Compound & Space group & Case & Method & Remark & Result & experiment \\
\hline
VMo4Ge3(1 0 1) slab & I4/mcm & 10.9 Å thick film & PET-MAD-S 1.6 (machine-learned potential) & - & γ_surf 2.06 J m⁻² & - \\
HoTiGe & P4/nmm & - & PBEsol & - & density of states N(E) averaged over approximately EF ± 0.2 eV 2.125 states/eV per atom; DOS spin polarization near EF -49.86 %; maximum local spin moment 3.684 μ_B & ordered moment = 10 μB (for Ho, 2 K, neutron powder diffraction) \\
Pd2Cd3In3 & Amm2 & - & r2SCAN & - & formation enthalpy -0.29 eV per atom & - \\
ScNbSi & I4/mmm & - & SevenNet-0 (machine-learned potential) & - & atomic volume 18.6 A^3/atom & - \\
ZrTi3V2Si6 & Pm & neutral Zr antisite on the vanadium site (next to 8 Si, 2 Ti and 2 V), 24-atom supercell, referenced to the pure elements & LDA & doubtful: it includes the strain energy of another functional's geometry & energy of formation -0.19 eV & - \\
Zr2FePd9 & P4/mmm & vanadium atom occupying a Zr lattice site, 1 out of 4 & r2SCAN & - & ΔE_sub 2.34 eV & - \\
Y2Ru3CoSi4 & P-4m2 & neutral Co antisite on the Ru site (site 3 of 3), 30-atom supercell & BEEF-vdW & - & density of states N(E) averaged over approximately EF ± 0.4 eV 0.469 states/eV per atom & - \\
TiAuAl & I4mm & - & r2SCAN+rVV10 & - & density of states N(E) averaged over approximately EF ± 0.2 eV 0.500 states/eV per atom; Fermi-surface average of vF 4.366 10⁵ m/s & - \\
PdCuTe4 & P2/m & neutral H in an interstitial position, 24-atom supercell & PBEsol & doubtful: this method may have relaxed the cell to another structure than the given one & density of states N(E) averaged over approximately EF ± 0.4 eV 0.521 states/eV per atom & - \\
NbW3Se6Te2 & Pm & - & vdW-DF-cx & - & density of states N(E) averaged over approximately EF ± 0.4 eV 0.322 states/eV per atom & - \\
In2Ga2P3As & P3m1 & - & r2SCAN & - & formation enthalpy -0.38 eV per atom & - \\
Au4Cu(1 0 0) slab & I4/m & 12.8 Å thick film & EAM (force field) & - & γ_surf 1.73 J m⁻² & Cu0.2Au0.8 (alloy): mean surface energy = 1.14 J/m² (1123 K) \\
MgZn5S4Se2 & P3m1 & neutral Se-on-S antisite (site 1 of 4), 36-atom cell & r2SCAN & - & calculated width of the largest electronic gap close to EF 2.222 eV; calculated gap between the highest occupied and lowest unoccupied levels 2.222 eV & - \\
LaYSbTe & R3m & neutral missing Te atom, 28-atom supercell & r2SCAN & - & density of states N(E) averaged over approximately EF ± 0.4 eV 0.463 states/eV per atom & - \\
Ti3Nb2C2N3(1 1 0) slab & I4/mmm & 8.6 Å thick film & HSE06 & - & calculated electronic band gap 0.00 eV & - \\
Ge5Si7 & Pm & C atom occupying a Ge lattice site (site 1 of 5), 1 out of 10 & PET-OMAD-S (machine-learned potential) & - & ΔE_sub 1.17 eV & - \\
ZrTi2Nb2N5(1 1 0) slab & I4mm & 6.5 Å thick film & PBEsol & - & γ_surf 1.49 J m⁻² & - \\
NbW2ReSe8 & Imm2 & neutral F interstitial, 24-atom cell & r2SCAN+D3(BJ) & - & maximum change in position of a host atom 0.173 Å & - \\
In4P3As & Pmm2 & Sn substituting for As, 1 in 4 & HSE06 & - & calculated width of the largest electronic gap close to EF 0.587 eV; calculated gap between the highest occupied and lowest unoccupied levels 0.000 eV & - \\
Mg4GaSn & - & (101) thin film, ~11 Å thick ({111} of the parent cubic lattice), outermost Mg replaced by Al & HSE06 & doubtful & density of states N(E) averaged over approximately EF ± 0.2 eV 0.325 states/eV per atom & - \\
Pd4Au2Cu5(1 0 0) slab & C2/m & 6.4 Å thick film & r2SCAN & - & ⟨dNN⟩ 2.532 Å; slab thickness between the outermost nuclei 5.306 Å; minimum atomic pair distance r_min 2.448 Å & - \\
CaAg2GeSi(1 0 0) slab & I4mm & 8.5 Å thick film & r2SCAN & doubtful & density of states N(E) averaged over approximately EF ± 0.2 eV 0.349 states/eV per atom & - \\
CuSiAsS(11-20) slab & R3m & 5.6 Å thick film & r2SCAN & - & ⟨dNN⟩ 2.212 Å; slab thickness between the outermost nuclei 4.221 Å; minimum atomic pair distance r_min 2.093 Å & - \\
ZrMo2O8 (zirconium molybdate) & P-3m1 & Zn atom occupying a Mo lattice site, 25% Zn doping & TASK & - & total spin magnetic moment of the cell 4.001 μ_B; maximum local spin moment 1.557 μ_B & - \\